DFT results

Q: What does EAM (force field) give for Ni3Mo(100) surface in Pmmn (slab thickness = 6.2 Å)?
A: The surface formation energy is 1.60 J/m2.

Task: estimate the RPBE result for an Ag dopant on a Mg site (Ag_Mg) in ZnMg3Te4 in P-43m (1/12 substitution) (remark: doubtful).
Answer: net spin magnetization integrated over the cell 0.000 Bohr magnetons and max. atomic spin moment m_s 0.000 Bohr magnetons

Q: What does PBEsol give for a film with its surfaces parallel to the (11-20) planes of MgSiAs2 (magnesium silicon arsenide) (thickness t ≈ 10 Å (ordered-cell indices), P substitution at the outermost As sites)?
A: The ionization potential (IP) is 4.77 eV.

Task: estimate the r2SCAN result for neutral antisite Sn on the Ge sublattice (Sn_Ge) in GeSi3C3Sn in P3m1 (32 atoms per supercell).
Answer: N(E) within ~0.4 eV of E_F 0.133 states/eV per atom

Q: What does MACE-MPA-0 (machine-learned potential) give for Ga5N2As3 in C2?
A: The heat of formation is -0.21 eV/atom.

Task: estimate the PBE result for norsethite MgBaC2O6(11-20) surface in R-3m (slab thickness = 7.6 Å).
Answer: surface formation energy 0.73 J/m2

Task: estimate the PBEsol result for NbZrHfN3(010) surface in Imm2 (slab thickness = 6.7 Å).
Answer: surface formation energy 1.63 J/m2

Task: estimate the HSEsol result for 3R-molybdenum diselenide.
Answer: calculated direct gap E_g,dir 2.107 eV
As measured, MoSe2 (P63/mmc) has a smallest direct gap of 1.42 eV (bulk).

Task: estimate the r²SCAN+rVV10 result for calcite (calcium carbonate).
Answer: calculated largest energy gap near the Fermi level 5.696 eV and calculated occupied-unoccupied gap 5.696 eV

Task: estimate the vdW-DF-C09 result for the (11-20) surface of InAlSbAs in P3m1 (15.3 Å film).
Answer: electron affinity 4.27 eV

Q: What does PBE+D3(BJ) give for a P dopant on a Te site (P_Te) (site 1 of 2) in In4Te2SeS in P3m1 (biaxially strained by -1% in the ordered crystal's own (0001) plane, 1 out of 8)?
A: The unit-cell parameter a is 4.097 angstrom, the c-axis length is 16.67 angstrom, the avg. dopant–NN distance (3 neighbors) is 2.519 angstrom and the change in cell volume per atom is -1.891 %.

Q: What does PBE+D3(BJ) give for a S dopant on an I site (S_I) in HgCdBr2I2 in P-4m2 (1/8 substitution)?
A: The substitution energy is 1.96 eV.

Q: What does revPBE give for NbTiO4(100) surface in I-4m2 (slab thickness = 7.8 Å)?
A: The workfunction is 3.54 eV.

Task: estimate the PBEsol result for neutral O in an interstitial position (O_i) in In4Te3 (tetraindium tritelluride) in R-3m (28-atom supercell, In-rich conditions) (remark: doubtful).
Answer: E_f -1.89 eV

Q: What does HSE06+D3(BJ) give for neutral antisite Cd on the Hg sublattice (Cd_Hg) in HgCd2S2Se in P3m1 (24 atoms per supercell)?
A: The calculated largest energy gap near the Fermi level is 1.216 eV and the calculated occupied-unoccupied gap is 1.216 eV.

Q: What does PBEsol+D3(BJ) give for a sheet of beta-GaSe in P63/mmc (3 layers)?
A: The calculated direct gap E_g,dir is 1.442 eV.
In experiments on bulk GaSe (P63/mmc), the smallest direct gap is 1.97 eV (powder, diffuse reflectance).

Q: What does PBEsol give for SnTi2N3Br in P4/mmm?
A: The c33 is 305.9 GPa and the c44 is 52.02 GPa.

Task: estimate the r²SCAN+D4 result for wurtzite magnesium oxide(11-20) surface (slab thickness = 9.9 Å).
Answer: surface formation energy 1.63 J/m2
Experimentally, MgO (Fm-3m) has a mean surface energy of 1 J/m² (298 K, in vacuum or inert gas).

Q: What does PW91 give for zinc-blende cadmium sulfide(110) surface in F-43m (slab thickness = 12.6 Å)?
A: The ionization potential (IP) is 6.10 eV.
In the lab, CdS (phase not stated) shows an ionisation energy of 6.7 eV (single crystal, (110) face, 1x1 surface).

Q: What does PBEsol give for neutral antisite C on the B sublattice (C_B) (next to 2 B and 1 C) in CsB3C5 in Amm2 (36 atoms per supercell) (remark: doubtful)?
A: The N(E) within ~0.4 eV of E_F is 0.144 states/eV per atom.

Task: estimate the PBEsol result for Ca2N (dicalcium nitride) in R-3m.
Answer: unit-cell parameter a 3.557 angstrom and c-axis length 19.05 angstrom
In experiments on it, a = 3.638 Å (anti-CdCl2 type).

Q: What does PBE+D3 give for a freestanding sheet of Ga2AlLi3S6 in C2 (1-layer slab)?
A: The ionization potential (IP) is 6.97 eV.

Task: estimate the PBEsol result for neutral antisite Zn on the Ti sublattice (Zn_Ti) in B2 ZnTi in Pm-3m (32-atom supercell, Zn-rich conditions).
Answer: E_f 0.20 eV

Q: What does MS2 give for LaSbTe(100) surface in P4/nmm (slab thickness = 10.9 Å)?
A: The workfunction is 4.35 eV.

Task: estimate the r2SCAN result for a Pt dopant on a Ni site (Pt_Ni) (site 2 of 4) in ZnNi3Fe2 in P4/mmm (dopant: Pt, 16.7%).
Answer: N(E) within ~0.4 eV of E_F 0.576 states/eV per atom, spin polarization near the Fermi level -46.92 %, net spin magnetization integrated over the cell 14.32 Bohr magnetons and max. atomic spin moment m_s 3.028 Bohr magnetons

Task: estimate the r²SCAN+rVV10 result for a neutral vacancy on the Mo sublattice (V_Mo) in α-molybdenum diboride in P6/mmm (24 atoms per supercell).
Answer: N(E) within ~0.4 eV of E_F 0.437 states/eV per atom

Task: estimate the PBE result for fluorite-type cobalt disilicide(110) surface in Fm-3m (slab thickness = 3.8 Å) (remark: doubtful: it includes the strain energy of another functional's geometry).
Answer: surface formation energy 1.57 J/m2

Q: What does PBE give for Pd3Pt2(100) surface in C2/m (slab thickness = 4.0 Å)?
A: The surface formation energy is 1.57 J/m2.

Q: What does PET-OMat-S (machine-learned potential) give for an As dopant on a S site (As_S) (next to 2 Mo and 1 W) in MoW2NbS8 in Pmm2 (1/32 substitution) (remark: doubtful: it includes the strain energy of another functional's geometry)?
A: The substitution energy is 1.45 eV.

Q: What does PBE+rVV10L give for the (110) surface of Ni2MgSn in Fm-3m (12.9 Å film) (remark: doubtful: it includes the strain energy of another functional's geometry)?
A: The surface formation energy is 1.21 J/m2.

Q: What does PBEsol give for a neutral vacancy on the Ba sublattice (V_Ba) in ReWBa2O6 in Fm-3m (30-atom cell, chemical potentials of the pure elements) (remark: doubtful)?
A: The E_f is 3.23 eV.

Task: estimate the PBE result for an As dopant on a Si site (As_Si) (site 3 of 11) in SnSi11 in Cm (1/33 substitution).
Answer: unit-cell parameter a 17.08 angstrom, unit-cell edge length b 3.941 angstrom, c-axis length 7.893 angstrom, avg. dopant–NN distance (4 neighbors) 2.533 angstrom and change in cell volume per atom 0.001 %